Computed values

Q: What does DFT (PBEsol) give for trigonal Mg5CdO6 (P-3m1)?
A: The lowest zone-centre optic mode frequency (negative when imaginary) is 85.21 cm⁻¹, the directionally averaged lattice thermal conductivity κ_L at 300 K is 12.17 W/mK, the lattice thermal conductivity perpendicular to the c axis at 300 K is 15.03 W/mK, the lattice thermal conductivity parallel to c (300 K) is 6.459 W/mK and the directionally averaged lattice thermal conductivity at 300 K without isotope scattering is 12.80 W/mK.

Q: What does DFT (r2SCAN) give for trigonal Co2Al2Si (P-3m1) (+1% [0001] uniaxial strain)?
A: The lowest zone-centre optic mode frequency (negative when imaginary) is 228.9 cm⁻¹.

Q: What does optPBE-vdW give for Ba2IrCu (R3m)?
A: The lowest zone-centre optic mode frequency (negative when imaginary) is 57.36 cm⁻¹.

Q: What does DFT (PBEsol) give for trigonal In2Al4P3Sb3 (P3m1)?
A: The lowest zone-centre optic mode frequency (negative when imaginary) is 26.38 cm⁻¹.

Q: What does PET-OMat-S (machine-learned potential) give for tetragonal TiNbN (P4/nmm)?
A: The lowest zone-centre optic mode frequency (negative when imaginary) is 127.0 cm⁻¹.

Task: estimate the DFT (LDA) result for RbNa2BN2 (I4/mmm).
Answer: lowest zone-centre optic mode frequency (negative when imaginary) 86.35 cm⁻¹

Q: What does hybrid DFT (HSE06) give for YFe2Ga2C (P4/mmm) (+1.5% biaxial strain in the (001) plane)?
A: The lowest zone-centre optic mode frequency (negative when imaginary) is 131.9 cm⁻¹.

Q: What does DFT (r2SCAN) give for SrCaO4 (C2) (-3% biaxial strain in the (001) plane)?
A: The lowest zone-centre optic mode frequency (negative when imaginary) is 131.6 cm⁻¹, the directionally averaged lattice thermal conductivity κ_L at 300 K is 5.318 W/mK and the directionally averaged lattice thermal conductivity at 300 K without isotope scattering is 5.334 W/mK.

Task: estimate the MACE-MPA-0 (machine-learned potential) result for cubic CuNiCo4 (F-43m).
Answer: lowest zone-centre optic mode frequency (negative when imaginary) -52.64 cm⁻¹

Q: What does PET-OMat-S (machine-learned potential) give for trigonal Pt7Ni2 (P-31m)?
A: The lowest zone-centre optic mode frequency (negative when imaginary) is 59.50 cm⁻¹.

Q: What does MACE-MPA-0 (machine-learned potential) give for tetragonal Na2WO4 (I-42m)?
A: The lowest zone-centre optic mode frequency (negative when imaginary) is 124.8 cm⁻¹.

Q: What does optPBE-vdW give for tetragonal AgIn3As2S2 (P-4m2) (under 4.5 GPa)?
A: The lowest zone-centre optic mode frequency (negative when imaginary) is 11.52 cm⁻¹.

Q: What does PET-MAD-S 1.6 (machine-learned potential) give for tetragonal BaMgAsH (P4/nmm)?
A: The lowest zone-centre optic mode frequency (negative when imaginary) is 68.37 cm⁻¹.

Q: What does PBEsol+SOC give for KZn4P2As (P4/mmm)?
A: The lowest zone-centre optic mode frequency (negative when imaginary) is -41.41 cm⁻¹.

Task: estimate the PET-MAD-S 1.6+D3(BJ) (machine-learned potential) result for Ba4S3Se (Pm-3m).
Answer: lowest zone-centre optic mode frequency (negative when imaginary) 62.78 cm⁻¹, directionally averaged lattice thermal conductivity κ_L at 300 K 7.879 W/mK and directionally averaged lattice thermal conductivity at 300 K without isotope scattering 7.929 W/mK

Task: estimate the DFT (PBEsol) result for rhombohedral In4GaPAs4 (R3m) (+4.5% biaxial strain in (0001), no Poisson relaxation).
Answer: lowest zone-centre optic mode frequency (negative when imaginary) 33.99 cm⁻¹

Task: estimate the MACE-MPA-0 (machine-learned potential) result for tetragonal AuAg3 (I4/mmm) ((001) in-plane biaxial strain of -1%).
Answer: lowest zone-centre optic mode frequency (negative when imaginary) 82.27 cm⁻¹

Q: What does hybrid DFT (HSE06) give for C11b Zr2Pd?
A: The lowest zone-centre optic mode frequency (negative when imaginary) is 115.4 cm⁻¹.

Measurements on InSe (R3m) find a thermal conductivity of 0.76 W/(m K) (γ, along c) and a thermal conductivity of 8.5 W/(m K) (in the basal plane, 295 K, beam-offset time-domain thermoreflectance).
Q: What does rev-vdW-DF2 give for 3R-InSe?
A: The lowest zone-centre optic mode frequency (negative when imaginary) is 37.91 cm⁻¹, the directionally averaged lattice thermal conductivity κ_L at 300 K is 6.854 W/mK, the lattice thermal conductivity perpendicular to the c axis at 300 K is 9.543 W/mK, the lattice thermal conductivity parallel to c (300 K) is 1.475 W/mK and the directionally averaged lattice thermal conductivity at 300 K without isotope scattering is 6.978 W/mK.

Q: What does r2SCAN+D3(BJ) give for orthorhombic SeOF2 (Pca2_1) (under 2 GPa)?
A: The lowest zone-centre optic mode frequency (negative when imaginary) is 46.63 cm⁻¹.

Q: What does DFT (r2SCAN) give for rhombohedral Ag3Si2 (R-3m) (same cell size and shape as Cu3Si2)?
A: The lowest zone-centre optic mode frequency (negative when imaginary) is 95.22 cm⁻¹.

Q: What does DFT (r2SCAN) give for tetragonal YCuP2 (I-4m2)?
A: The lowest zone-centre optic mode frequency (negative when imaginary) is 49.93 cm⁻¹.

Task: estimate the DFT (PBEsol) result for rhombohedral Li7TaO6 (R3) ((0001) in-plane biaxial strain of -2.4%).
Answer: lowest zone-centre optic mode frequency (negative when imaginary) 194.9 cm⁻¹, average high-frequency dielectric constant 3.497, mean long-wavelength refractive index 1.870 and signed birefringence (n_ε − n_ω) 0.069

In experiments on BaCO3 (Pnma) at ambient pressure, the refractive index is 1.6 (pigment).
Q: What does DFT (PBEsol) give for monoclinic BaCO3 (under 4 GPa) (remark: doubtful: it relaxed to a cell whose proportions differ from the given one's by over 8%)?
A: The lowest zone-centre optic mode frequency (negative when imaginary) is 58.76 cm⁻¹, the average high-frequency dielectric constant is 3.052 and the mean long-wavelength refractive index is 1.747.